First-principles data

β-Si3N4(0001) surface with OH and NH densities of 6.0 and 6.0 nm⁻², respectively, reaction O-H* + Ru(acac)3 → O-Ru(acac)2* + Hacac (Ru(acac)3 = tris(acetylacetonato)ruthenium), 1.50 nm² surface unit cell by optB88-vdW//r²SCAN+rVV10 (remark: r2SCAN+rVV10 missed its lab check on barriers; a lower, reacted state exists; the saddle covers only part of the step; the slab has a lower form) -> surface reaction barrier starting from the adsorbed state 0.99 eV
BH3 adsorbed on the Mo(321) surface by r²SCAN+rVV10//rev-vdW-DF2 (remark: the same calculation in rev-vdW-DF2 missed its lab check) -> E_ads (negative if bound) -3.12 eV
amorphous Al2O3 with 7.2 OH per nm², bis(ethylbenzene)molybdenum adsorbed on a full inhibitor layer of acetic acid (bound by AcOH + OH* → C2H3O2* + H2O; 5.4 per nm²), 1.11 nm² cell, gas at 10 Pa by transition-state theory on r²SCAN+rVV10 (remark: not checked against measurements; one patch of a glass that a learned potential made; the reference layer relaxed to a lower form; the slab has a lower form; with estimated vibrations) -> log₁₀ of the equilibrium fractional surface coverage of the undissociated molecule at 250 °C, reactions excluded -7.7
tetragonal CuAl2 (copper dialuminide) in #140, I bound to the Cu vacancy, 3 Cu and 10 Al neighbouring I, after migration of one Al from its own sublattice to that of Cu by PBEsol on rescaled r²SCAN geometries (remark: not checked against measurements; the small cell strains the interstitial, raising its energy) -> vacancy trapping energy of interstitial iodine neglecting zero-point energy (positive when trapping is favorable) 2.25 eV, I–vacancy binding energy (relative to interstitial I, positive for attraction, with r2SCAN ZPE correction) 2.25 eV
reaction Ir(MeCp)(cod)(g) + 9/2 CH3CH(CH3)OH(g) → Ir(s) + 9/2 CH3C(CH3)O(g) + 7 C2H4(g), cod: 1,5-cyclooctadiene by CCSD(T) with measured sublimation enthalpies -> ΔH(298 K) of reaction 4.87 eV
low-density a-InGaZnO4 model with ρ = 5.53 g·cm⁻³, Zn atom (bonded to 4 O; to 3 O without the defect; 3.67 Å from the defect) at an O vacancy (charge +2; the missing O was bonded to 2 In, 1 Ga and 1 Zn; nearest metals Ga at 2.2 Å, In at 2.3 Å, In at 2.6 Å, Zn at 3.7 Å and Zn at 3.7 Å) by LAK on r²SCAN geometries (remark: such values missed their lab check; a learned potential made the glass; includes a lasting rearrangement of the glass) -> ⁶⁷Zn quadrupolar coupling constant C_Q -31.3 MHz
a free-standing (101) film of 5 cation layers cut from tetragonal (P42/nmc) Hf0.5Zr0.5O2, indexed on a 3.6 × 3.6 × 5.2 Å cell, Hf and Zr in alternate planes, with 1 × (O replaced by 2 Cl) on each face per 45 Å² cell by r²SCAN+rVV10 (remark: not checked against measurements) -> surface stress component parallel to the 7.16 Å lattice vector (positive = tensile) 1.77 N/m, surface stress component perpendicular to the 7.16 Å axis (positive in tension) 2.95 N/m, shear surface stress along the 7.16 Å cell edge (absolute value) 0.10 N/m
CaCu5-type YCu5 by RPBE -> length of lattice vector a 5.1052 Å, unit cell dimension c 4.1388 Å; vs experiment: a = 4.984, c = 4.117 Å (diffraction)